Computed values

Compound & Symmetry & System & lab value & Theory & Remark & Result \\
\hline
Au-Pd-In compound Au$_{2}$PdIn & I4/mmm & - & - & PET-OMat-S (machine-learned potential) & - & bulk modulus K 119 GPa \\
Zn$_{2}$CdS$_{2}$Se & Imm2 & - & - & hybrid DFT (HSE06) & - & theoretical smallest direct gap 2.302 eV \\
InNbO$_{4}$ (indium niobium oxide) & F$\bar{4}$3m & on the lattice of YNbO4 & unstrained InNbO4 (P2/c): highest zone-centre phonon = 817 cm⁻¹ (powder, Raman spectroscopy) & DFT (PBEsol) & without LO-TO splitting & maximum zone-center phonon frequency (no LO-TO splitting) 874 cm-1 \\
Mg-Hg-Rh-Ni compound MgHg$_{3}$RhNi & C2/m & at 12 GPa & - & DFT (PBEsol) & without LO-TO splitting & maximum zone-center phonon frequency (no LO-TO splitting) 378 cm-1 \\
AgAlSiTe4 & I-4 & - & - & r²SCAN+D4 & - & theoretical bandgap 1.4 eV \\
Ba$_{3}$Mn$_{2}$S$_{6}$ (barium manganese sulfide) & I4/mmm & - & - & DFT (r2SCAN) & - & density of electronic states g(E) within roughly 0.4 eV on either side of the Fermi level 0.326 states/eV per atom; spin polarisation of the electronic states near the Fermi level 70.50 %; highest spin moment of any atom 3.823 μ_B \\
Rb$_{2}$MgH$_{4}$ (rubidium magnesium hydride) & I4/mmm & - & - & DFT-LDA & - & enthalpy of formation -0.4 eV/atom \\
Al$_{4}$Li$_{4}$Si$_{3}$Ge & P$\bar{4}$3m & - & - & DFT (PBEsol) & - & theoretical density 2.350 g/cm3; mean nearest-neighbour distance 2.555 Å; unit-cell edge length a 5.913 Å; average distance d$_{avg}$ from Ge to the 8 nearest atoms 2.567 Å; average distance d$_{avg}$ from Si to the 8 nearest atoms 2.558 Å \\
ordered CdS$_{0.25}$Te$_{0.75}$ & I$\bar{4}$2m & - & - & DFT (PBEsol) & doubtful & static k value 12 \\
Ti-Mo-Ni compound Ti$_{3}$Mo$_{2}$Ni & P4/mmm & - & - & DFT (PBEsol) & - & cell volume per atom 15 Å3/atom \\
SrY$_{2}$O$_{4}$ (strontium yttrium oxide) & Pnma & - & volume = 14.58 Å³/atom (diffraction) & DFT (r2SCAN) & - & cell volume per atom 15 Å3/atom \\
Ag-In compound Ag$_{5}$In & P$\bar{6}$2m & - & - & DFT (r2SCAN) & - & density of electronic states g(E) within roughly 0.2 eV on either side of the Fermi level 0.263 states/eV per atom \\
NaRbI$_{2}$O$_{6}$ & Pm & - & - & DFT (PBEsol) & - & hole effective mass (harmonic mean over directions) 0.438 m_0 \\
Y-Cd-Cu compound YCdCu & I4mm & on the lattice of YAgCu & - & HSE12s & - & theoretical bandgap 0.0 eV \\
CdZnPb$_{2}$Sb$_{4}$ (cadmium zinc lead antimonide) & I$\bar{4}$ & - & - & AM05 & - & theoretical bandgap 0.0 eV \\
BP & R$\bar{3}$m & - & BP (F-43m): thermal conductivity = 350 W/(m K) (300 K), thermal conductivity = 490 W/(m K) (295 K, time-domain thermoreflectance); BP (zincblende, F-43m): thermal conductivity = 4.6 W/(cm K) & DFT (PBEsol) & - & lowest zone-centre optic mode frequency (negative when imaginary) 196.1 cm-1; average κ$_{L}$ at 300 K 362.8 W/(m·K); lattice thermal conductivity perpendicular to the c axis at 300 K 389.9 W/(m·K); c-axis lattice thermal conductivity at 300 K 308.8 W/(m·K); lattice thermal conductivity (κ$_{xx}$ + κ$_{yy}$ + κ$_{zz}$)/3 at 300 K with one isotope per element 397.6 W/(m·K) \\